When trigonal GaInN3Sc (space group P3m1) (at a pressure of 12 GPa) is calculated with GW (G₀W₀@HSE06), the calculated bandgap is 3.11 eV.

We ran r2SCAN+D4 on cubic CdO2 (cadmium peroxide) (space group Pa-3) (keeping the ZnO2 lattice) and found that its calculated bandgap is 2.44 eV.

When LaAu2Si2 (space group I4/mmm) is calculated with DFT (PBEsol), the ρ is 10.27 g cm⁻³, the average nearest-neighbor distance is 2.622 Å, the lattice parameter along the a axis is 4.320 Å, the unit cell dimension c is 10.20 Å and the average distance from the La site to its 16 nearest neighbors is 3.309 Å. Experimentally, it has a = 4.337, c = 10.18 Å (diffraction).

We ran rev-vdW-DF2 on rhombohedral Ag3Na3Sb2 (space group R-3m) and found that its formation energy is -0.22 eV atom⁻¹.

When rhombohedral BiISr2 (space group R-3m) is calculated with vdW-DF-cx, the electron effective mass m* is 0.16 mₑ.

We ran r2SCAN meta-GGA on orthorhombic Pb3SrTe4 (space group Cmmm) (remark: doubtful) and found that its hole effective mass (harmonic mean over directions) is 0.155 mₑ.

We ran CHGNet 0.3.0+D3(BJ) (machine-learned potential) on TeF6 (space group Im-3m) (at 8 GPa) and found that its atomic volume is 13.9 Å³/atom.

We ran HSE06 hybrid DFT on monoclinic Li2Na2SSe3Zn2 (space group Cm) and found that its electron effective mass m* is 0.19 mₑ.

When AgGeP (space group R3m) is calculated with PBEsol on HSE06 bands+SOC, the hole mobility μh at room temperature (averaged over directions) is 437.0 cm²/Vs, the μh,ab (300 K) is 595.6 cm²/Vs and the hole mobility parallel to c at room temperature is 119.8 cm²/Vs.

We ran DFT (PBEsol) on hexagonal Ga2In6Mn (space group P-62m) (remark: doubtful: it relaxed to a cell whose proportions differ from the given one's by over 8%) and found that its magnetic moment is 0.32 Bohr magnetons per atom.

We ran r2SCAN meta-GGA on hexagonal GeIrTi (space group P-6m2) and found that its N(E) within ~0.2 eV of EF is 0.655 states/eV per atom and its average band velocity magnitude at EF is 4.306 10⁵ m/s.

When monoclinic Al4GaSb5 (space group Cm) is calculated with r2SCAN+rVV10+SOC, the calculated direct band gap is 1.430 eV. As measured, Al0.8Ga0.2Sb (alloy, F-43m) has a band gap of 1.49 eV (300 K, cast ingot, p-type 8.6e17 to 2.8e18 cm-3, optical).

When monoclinic SnO2 (stannic oxide) (space group P21/c) is calculated with vdW-DF3-opt1 (remark: doubtful: it relaxed to a cell whose proportions differ from the given one's by over 8%), the atomic volume is 11.9 Å³/atom. In the lab, SnO2 (P42/mnm) shows a volume of 11.92 Å³/atom (diffraction).

We ran DD-r2SCANH on wolframite-type magnesium tungsten oxide (space group P2/c) ((001) in-plane biaxial strain of +1.6%, no out-of-plane cell relaxation) and found that its calculated bandgap is 5.84 eV. When unstrained MgWO4 (wolframite, P2/c) is measured, the band gap is 4.06 eV (direct, optical absorption).

When rhombohedral Al3As3GaSb (space group R3m) is calculated with DFT-LDA, the atomic volume is 23.8 Å³/atom.

We ran r2SCAN meta-GGA on orthorhombic HfN2V (space group Pmmn) (remark: not the ground state; doubtful) and found that its atomic volume is 10.3 Å³/atom.